1. BaSrZr2O6 (space group P4/mmm), [100], [001] shear strain component = +6.75%: PBE0@PBE calculated bandgap energy 5.5 eV
2. InSbTe3, two-dimensional crystal, ε_biax = -1.5% in plane: PBEsol+D3+SOC (remark: doubtful: the gap is so narrow that the bands may be crossed or inverted) calculated bandgap energy 0.1 eV
3. MgZnCl4 (space group P2/m): HSE06@PBE calculated bandgap energy 5.7 eV
4. anatase-type tin(IV) oxide, under biaxial strain of +2.4% in the (001) plane: DFT-PBE calculated bandgap energy 1.5 eV [measured: unstrained SnO2 (rutile, P42/mnm): band gap = 3.8 eV (powder, UV-vis-NIR diffuse reflectance)]